DFT results

compound; space group; case; method; remark; result; expt.
Al4CuIr2; R-3m; -; LDA; doubtful: it includes the strain energy of another functional's geometry; formation energy per atom -0.68 eV/atom; -
Al5In2P7; R3m; -; HSE06; -; "volumetric mass density 3.155 g/cc; average distance from each atom to its closest neighbor 2.386 angstrom; a 3.951 angstrom; c-axis lattice parameter 67.89 angstrom; avg. NN distance at the In site (4 neighbors) 2.500 angstrom"; -
AlNb3N; Cmcm; in the Nb3GaN lattice; optB88-vdW; -; electronic density of states near the Fermi level (within about 0.2 eV) 0.528 states/eV per atom; -
WIrCoCu; F-43m; at 4 GPa; HSE06; -; volume 13.2 Å³/atom; -
LiNi3; I4/mmm; -; BEEF-vdW; -; magnetic moment per atom 0.35 μB/atom; -
C3H9ClSi; P21/m; at 4 GPa; PET-OMAD-S+D3(BJ) (machine-learned potential); -; volume 8.2 Å³/atom; -
CaSrP4; C2; -; vdW-DF3-opt1; -; electronic density of states near the Fermi level (within about 0.2 eV) 0.226 states/eV per atom; -
HfFe2; Fd-3m; -; PBEsol; without LO-TO splitting; highest-frequency Γ mode without LO–TO splitting 366 1/cm; -
KHCl2; R-3m; -; HSE06+BSE; -; "exciton binding energy (lowest direct state) 1.437 eV; photon energy of the first optically allowed exciton resonance 5.352 eV; BSE refractive index at 589 nm 1.665"; -
Se2S; P21; -3.6% biaxial strain parallel to (001); HSE06+D3; -; "calculated minimum direct energy gap 2.427 eV; directional harmonic mean hole mass ⟨1/m_h*⟩⁻¹ 1.141 mₑ; energy relative to the unstrained structure 3.445 meV/atom; average in-plane stress (σ_xx + σ_yy)/2 (tensile > 0) -0.503 GPa"; -
Al2Cu3AgIr2; R3m; +1% biaxial strain parallel to (0001); PBEsol; -; volume 13.5 Å³/atom; -
V2PdAu; P4/mmm; -; r²SCAN; -; "C13 152.7 GPa; C33 309.6 GPa; C44 120.5 GPa; Poisson's ratio (Hill) 0.305; aggregate compressional wave velocity V_P 5.332 km s⁻¹; polycrystalline shear wave velocity 2.826 km s⁻¹"; -
HfPdNiAl; P-3m1; -; SevenNet-0 (machine-learned potential); -; "C44 34.44 GPa; Poisson's ratio (Hill) 0.390; aggregate compressional wave velocity V_P 4.620 km s⁻¹; polycrystalline shear wave velocity 1.961 km s⁻¹; Debye temperature from elastic wave velocities 262.8 K"; -
tetrataenite (NiFe); -; under uniaxial strain of +1.2% in the [001] direction; PBEsol; -; "electronic density of states near the Fermi level (within about 0.2 eV) 0.634 states/eV per atom; ⟨v_F⟩ 4.486 10⁵ m/s; spin polarisation near the Fermi level -31.79 %; maximum spin magnetic moment on a single atom 2.549 μB; energy relative to the unstrained structure 0.966 meV/atom; axial stress under uniaxial loading (tensile positive) 2.436 GPa"; unstrained Fe0.5Ni0.5 (alloy, Fm-3m): ordered moment 2.6 μB (for Fe, neutron diffraction and magnetometry)
HfNb2MoC4; C2/m; +0.75% uniaxial strain along [001]; HSE06; -; calculated E_g 0.00 eV; -
PtNiNb; Pma2; in the NbCuNi lattice; HISS; -; calculated E_g 0.00 eV; -
AlIn2TeSe2; Cm; -; r2SCAN+D3(BJ); -; volume 30.0 Å³/atom; -
osmium(VI) fluoride; R-3; -; r2SCAN+D3(BJ); -; calculated E_g 0.00 eV; -
NiIr2Mo3; P-6m2; -; HSE06; -; volume 14.1 Å³/atom; -
GaAlIn3PAs4; C2; -1.5% biaxial strain parallel to (100); r²SCAN; -; calculated minimum direct energy gap 0.817 eV; -
C14H16N2O6; P-1; at p = 2 GPa; HSE06+D3(BJ); -; volume 7.9 Å³/atom; C14H16N2O6 (P-1) at ambient pressure: volume 9.51 Å³/atom (298 K, diffraction)
Sn3Cu2In2; I4/mmm; in the In2Au2Sn3 lattice; PBEsol; -; electronic density of states near the Fermi level (within about 0.2 eV) 0.417 states/eV per atom; -
Ag3CoC6N6; P-31m; -; r²SCAN; -; "volumetric mass density 3.190 g/cc; average distance from each atom to its closest neighbor 1.368 angstrom"; -
RhSbS; Pmn21; under uniaxial strain of +0.75% in the [100] direction; MACE-MPA-0 (machine-learned potential); -; volume 19.6 Å³/atom; -
InCa2; Cmcm; at p = 3 GPa; r²SCAN; -; volume 29.3 Å³/atom; InCa2 (Pnma) at ambient pressure: volume 32.53 Å³/atom (diffraction)
Hg2Mg3Se5; I-4m2; +1.5% biaxial (001) strain at constant perpendicular cell length; HSE06; -; "average distance from each atom to its closest neighbor 2.632 angstrom; min. Se–1NN distance 2.604 angstrom; first-shell Se bond distance (max.) 2.694 angstrom"; -
HgMgLi2N2; R3m; -; mTASK; -; calculated minimum direct energy gap 0.323 eV; -
RbCsAg2Te2; P-3m1; -; r2SCAN+rVV10; doubtful: it includes the strain energy of another functional's geometry; formation energy per atom -0.76 eV/atom; -
Ag5Sc; C2/m; +1% biaxial strain parallel to (010); HSEsol; -; "electronic density of states near the Fermi level (within about 0.2 eV) 0.379 states/eV per atom; energy relative to the unstrained structure 0.542 meV/atom; average in-plane stress (σ_xx + σ_yy)/2 (tensile > 0) 0.530 GPa"; -
AlFe2Ti; P4/mmm; -2.25% biaxial strain parallel to (100); LDA; -; magnetic moment per atom 0.00 μB/atom; unstrained AlFe2Ti (phase not stated): saturation moment per atom 0.0275 μB (4.2 K)
Cu4AgNb; F-43m; -; HSE06; -; "Poisson's ratio (Hill) 0.301; aggregate compressional wave velocity V_P 5.093 km s⁻¹; polycrystalline shear wave velocity 2.718 km s⁻¹; Debye temperature from elastic wave velocities 379.0 K"; -
Al2SSe2; I41md; under uniaxial strain of -3.6% in the [110] direction; r²SCAN; -; "directional harmonic mean hole mass ⟨1/m_h*⟩⁻¹ 0.662 mₑ; energy relative to the unstrained structure 1.484 meV/atom; axial stress under uniaxial loading (tensile positive) -0.456 GPa"; -